Computed values

Calculations on KGdSe2 [No. 166] with HSE yield a calculated band gap of 2.76 eV. With HSE, we obtain for C12H10N2S6 [No. 2] a calculated band gap of 1.32 eV. Calculations on Cs2PoOF4 [Cmcm] with r²SCAN yield a calculated band gap of 5.28 eV. With HSE, we obtain for NaAg2AsCl6 [No. 146] a calculated band gap of 4.12 eV. With HSE, we obtain for CsK2I3 [No. 71] a calculated band gap of 4.90 eV. As measured, MgTe (F-43m) has a band gap of 3.6 eV. Calculations on NiAs-type MgTe [P63/mmc] with HSE yield a calculated band gap of 1.50 eV. With HSE, we obtain for Li3PuBr8 [C2/m] a calculated band gap of 0.00 eV. Calculations on La2YCo2 [C2/c] with r²SCAN yield a calculated band gap of 0.00 eV. With HSE, we obtain for C12H40As2Mn3N8S8 [No. 2] a calculated band gap of 2.52 eV. Calculations on C11H6F5NO2 [No. 2] with HSE yield a calculated band gap of 3.54 eV. Calculations on Ca2(CN2)F2 [No. 164] with GW (G0W0@r²SCAN) yield a calculated band gap of 6.76 eV. With HSE, we obtain for Al2Te2O7 [No. 15] a calculated band gap of 4.23 eV. With HSE, we obtain for Cs3Rb2VF9 [No. 2] a calculated band gap of 3.41 eV. With HSE, we obtain for BaAuSb [No. 109] a calculated band gap of 0.00 eV. With HSE, we obtain for Na2CaCuBr5 [No. 36] a calculated band gap of 3.64 eV. Calculations on InAs2Se6 [No. 15] with r²SCAN+rVV10 yield a calculated band gap of 0.00 eV. Calculations on Rh2Te2IBr [No. 8] with HSE yield a calculated band gap of 1.20 eV. With HSE, we obtain for BaZnZr2N4 [Cmcm] a calculated band gap of 1.49 eV. With HSE, we obtain for TlAgSr2Br6 [No. 146] a calculated band gap of 4.24 eV. Calculations on CsNaTiS3 [No. 15] with HSE yield a calculated band gap of 2.33 eV. Calculations on Ba2MgAl [Imm2] with r²SCAN yield a calculated band gap of 0.00 eV. With r²SCAN, we obtain for MnFePt4Ga2 [No. 123] a calculated band gap of 0.00 eV. With r²SCAN+rVV10, we obtain for CsK2Tl3I6 [C2/m] a calculated band gap of 3.29 eV. With HSE, we obtain for Na3NpV2S6 [No. 12] a calculated band gap of 0.83 eV. With HSE, we obtain for ZnSnAsP [No. 160] a calculated band gap of 0.59 eV. With GW (G0W0@r²SCAN), we obtain for thallium(I) orthoborate (Tl3BO3) [No. 176] a calculated band gap of 2.51 eV. With r²SCAN+rVV10, we obtain for Sb5Se5S2 [No. 12] a calculated band gap of 0.00 eV. With HSE, we obtain for Mg2Co5P3 [No. 36] a calculated band gap of 0.00 eV. Calculations on ZnSnVF6 [No. 163] with HSE yield a calculated band gap of 2.70 eV. With HSE, we obtain for Ca3AlN3 [No. 14] a calculated band gap of 3.64 eV. Calculations on MgInGaS4 [No. 74] with r²SCAN yield a calculated band gap of 1.33 eV. With HSE, we obtain for Rb4PbU3S12 [Im-3m] a calculated band gap of 1.28 eV.